InBi4Se7 in P-3m1, +2% biaxial strain in the (0001) plane by rVV10 => V/N 30 Å³/atom
ZnGaNO in Pca21 by MACE-MPA-0 (machine-learned potential) => V/N 12 Å³/atom
MoNi3 in Pmmn, +0.8% biaxial strain in the (001) plane by HSE06 => V/N 12 Å³/atom; vs experiment: unstrained MoNi3 (Pmmn): volume = 11.90 Å³/atom (diffraction)
Mg₄CuGa in I422, No. 97 by vdW-DF-cx => V/N 19 Å³/atom